Task: estimate the RPA@r2SCAN result for CaZrN2 (I-42d).
Answer: enthalpy of formation -1.37 eV atom⁻¹

Task: estimate the HSE06 result for Cd₂Pb₄O₄BrCl₃ (P1) (ε_biax = +0.75% in the (010) plane).
Answer: calculated lowest direct band-gap energy E_dir 3.423 eV and hole effective mass (harmonic mean over directions) 1.355 m_e

Q: What does TASK give for Mg₂GeS₄ (P3̄m1)?
A: The effective mass of electrons is 0.52 m_e.

Task: estimate the rev-vdW-DF2 result for PdS₆Br₂ (P1̄).
Answer: enthalpy of formation -0.27 eV atom⁻¹

Task: estimate the r2SCAN result for In₄Au₉ (P4̄3m).
Answer: atomic volume 18.9 A^3/atom
In experiments on it, the volume is 18.34 Å³/atom (diffraction).

Task: estimate the PBEsol result for CoAg2Al2 (R3m) (no spin).
Answer: DOS within ~0.4 eV of E_F 0.667 states/eV per atom and ΔE vs. the FM-initialized calculation 45.69 meV per Co atom

Task: estimate the PBEsol result for Ni₃CoSi₄ (Pmc2₁) (ε_biax = -1.5% in the (001) plane) (remark: doubtful).
Answer: strain-induced change in total energy 4.444 meV per atom

Q: What does GW (G₀W₀@r2SCAN) give for SnPb₄Se₅ (R3̄m) (3 GPa)?
A: The calculated E_gap is 0.17 eV.